Computed values

Compound  Space group  System  Method  Remark  Result  lab value
Li8Al  I4/mmm  -  HSE03  doubtful  mean density of states in a window of roughly ±0.2 eV centred on E_F 0.357 states/eV per atom  -
CrMnCoSi  F-43m  -  HSE06 hybrid DFT  doubtful  mean density of states in a window of roughly ±0.2 eV centred on E_F 0.141 states/eV per atom; near-E_F spin polarization 100 %; highest spin magnetic moment among all atomic sites 3.633 μ_B  -
TiGaAl2  I4/mmm  in the ZrGaAl2 lattice  SCAN  -  mean density of states in a window of roughly ±0.2 eV centred on E_F 0.400 states/eV per atom; mean Fermi speed 5.408 10⁵ m/s  -
Co2Al2Ge  P-3m1  -  DFT (PBEsol)  -  mean density of states in a window of roughly ±0.2 eV centred on E_F 0.626 states/eV per atom; isotropic shear modulus μ (Hill approximation) 94.59 GPa; modulus of elasticity (Hill average) 237.8 GPa; C11 287.2 GPa; C12 123.8 GPa; C13 85.98 GPa  -
Cu3Au-type MnNi3  -  under uniaxial strain of -2% in the [001] direction  r²SCAN+SOC  -  mean density of states in a window of roughly ±0.2 eV centred on E_F 0.511 states/eV per atom; highest spin magnetic moment among all atomic sites 3.614 μ_B; largest single-atom μ_orb (magnitude) 0.033 μ_B  unstrained MnNi3 (Pm-3m): ordered moment = 3.18 μB (for Mn, ordered alloy, average Mn moment)
PtCuZn  I4mm  -  r2SCAN meta-GGA  -  mean density of states in a window of roughly ±0.2 eV centred on E_F 0.240 states/eV per atom; mean Fermi speed 9.286 10⁵ m/s; polarization-averaged intraband plasma energy 6.793 eV; Drude ħω_p (ab-plane component) 6.466 eV; c-axis unscreened plasma energy 7.403 eV; product of resistivity and electron mean free path, averaged over directions 10.91 10⁻¹⁶ Ω m²  -
In5N2AsSb2  R3m  -  HSE06 hybrid DFT  -  mean density of states in a window of roughly ±0.2 eV centred on E_F 0.137 states/eV per atom  -
Nb2PtAl3  P3m1  -  vdW-DF-cx  -  mean density of states in a window of roughly ±0.2 eV centred on E_F 0.716 states/eV per atom  -
Sc3SbTe2  Immm  -  r²SCAN+D3(BJ)+SOC  -  mean density of states in a window of roughly ±0.2 eV centred on E_F 0.618 states/eV per atom  -
Ni2Ga2Al  P-3m1  +1% biaxial strain parallel to (0001)  r2SCAN meta-GGA  -  mean density of states in a window of roughly ±0.2 eV centred on E_F 0.252 states/eV per atom; direction-averaged in-plane stress σ_ip (positive for tension) 3.072 GPa  -
TiIn  P4/mmm  in the TiAl lattice  HSE06 hybrid DFT  -  mean density of states in a window of roughly ±0.2 eV centred on E_F 0.437 states/eV per atom; mean Fermi speed 5.882 10⁵ m/s  -
Hf4AuC2S  P-6m2  -  DFT (PBEsol)  -  mean density of states in a window of roughly ±0.2 eV centred on E_F 0.514 states/eV per atom  -
Ir2MgGa  Fm-3m  -  MS0  -  mean density of states in a window of roughly ±0.2 eV centred on E_F 0.301 states/eV per atom; mean Fermi speed 8.796 10⁵ m/s  -
Pb2TeSe6  C2/m  -  r2SCAN meta-GGA  doubtful  mean density of states in a window of roughly ±0.2 eV centred on E_F 0.152 states/eV per atom  -
YSi2  P6/mmm  +1.6% uniaxial strain along [0001]  optB88-vdW  -  mean density of states in a window of roughly ±0.2 eV centred on E_F 0.590 states/eV per atom; mean Fermi speed 6.943 10⁵ m/s; uniaxial stress σ (positive in tension) 1.704 GPa  -
face-centered cubic Pd  -  +0.75% biaxial strain parallel to (111)  HISS  -  mean density of states in a window of roughly ±0.2 eV centred on E_F 1.377 states/eV per atom; mean Fermi speed 3.930 10⁵ m/s  -
ZrRhCoAl  F-43m  -  HSE06 hybrid DFT  not the ground state  mean density of states in a window of roughly ±0.2 eV centred on E_F 0.263 states/eV per atom; near-E_F spin polarization 99.99 %; isotropic shear modulus μ (Hill approximation) 80.59 GPa; modulus of elasticity (Hill average) 207.9 GPa; C11 249.7 GPa; C12 122.3 GPa  -
TiPtAuCu  I-4m2  -  AM05  -  mean density of states in a window of roughly ±0.2 eV centred on E_F 0.797 states/eV per atom; mean Fermi speed 1.638 10⁵ m/s  -
Fe3Ge  Fm-3m  -  r²SCAN+SOC  -  mean density of states in a window of roughly ±0.2 eV centred on E_F 0.816 states/eV per atom; highest spin magnetic moment among all atomic sites 2.670 μ_B; largest single-atom μ_orb (magnitude) 0.073 μ_B  Fe3Ge (Pm-3m): ordered moment = 2.2 μB (for Fe, by magnetisation measurements)
Au2Cu2SnSb  I4mm  +2% biaxial strain parallel to (001)  r²SCAN-L  -  mean density of states in a window of roughly ±0.2 eV centred on E_F 0.291 states/eV per atom  -
TiCuAl2  P4mm  -  HSE06 hybrid DFT  -  mean density of states in a window of roughly ±0.2 eV centred on E_F 0.449 states/eV per atom; mean Fermi speed 6.059 10⁵ m/s  -
PtB3  P-6m2  -  r2SCAN meta-GGA  -  mean density of states in a window of roughly ±0.2 eV centred on E_F 0.287 states/eV per atom; mean Fermi speed 6.182 10⁵ m/s; polarization-averaged intraband plasma energy 6.370 eV; Drude ħω_p (ab-plane component) 4.967 eV; c-axis unscreened plasma energy 8.509 eV; product of resistivity and electron mean free path, averaged over directions 9.096 10⁻¹⁶ Ω m²  -
GeSi2C2Sn  P3m1  -  MVS  -  mean density of states in a window of roughly ±0.2 eV centred on E_F 0.111 states/eV per atom  -
Sc3Ni2Zn  P4/mmm  -2.4% biaxial strain parallel to (100)  r²SCAN-L  -  mean density of states in a window of roughly ±0.2 eV centred on E_F 0.638 states/eV per atom; strain energy per atom 10.26 meV atom⁻¹; direction-averaged in-plane stress σ_ip (positive for tension) -3.528 GPa  -
Sc4NS3  Cmmm  -  optB88-vdW  -  mean density of states in a window of roughly ±0.2 eV centred on E_F 0.389 states/eV per atom  -
Ta5Fe  P4/mmm  -2.4% biaxial strain parallel to (100)  DFT (PBEsol)  -  mean density of states in a window of roughly ±0.2 eV centred on E_F 0.849 states/eV per atom; near-E_F spin polarization 3.99 %; highest spin magnetic moment among all atomic sites 0.757 μ_B; strain energy per atom 15.14 meV atom⁻¹; direction-averaged in-plane stress σ_ip (positive for tension) -6.208 GPa  -
NbAu  P2_1/m  -  r2SCAN meta-GGA  -  mean density of states in a window of roughly ±0.2 eV centred on E_F 0.816 states/eV per atom; mean Fermi speed 4.964 10⁵ m/s  -
Y2NiAuC  P4/mmm  -  DFT-LDA  -  mean density of states in a window of roughly ±0.2 eV centred on E_F 0.627 states/eV per atom  -
La4IrIn3  Pmm2  -  DFT (PBEsol)  -  mean density of states in a window of roughly ±0.2 eV centred on E_F 1.005 states/eV per atom  -
AlCu  P6/mmm  under uniaxial strain of +2.4% in the [1-100] direction  HSEsol  -  mean density of states in a window of roughly ±0.2 eV centred on E_F 0.243 states/eV per atom; uniaxial stress σ (positive in tension) 2.949 GPa  -
Hf2InN  P63/mmc  +3% biaxial strain in the (11-20) plane, other dimensions held  DFT (PBEsol)  -  mean density of states in a window of roughly ±0.2 eV centred on E_F 0.377 states/eV per atom; strain energy per atom 31.90 meV atom⁻¹; direction-averaged in-plane stress σ_ip (positive for tension) 9.558 GPa  -
Hg4SiGe3  Pmm2  -  HSE06 hybrid DFT  -  mean density of states in a window of roughly ±0.2 eV centred on E_F 0.434 states/eV per atom  -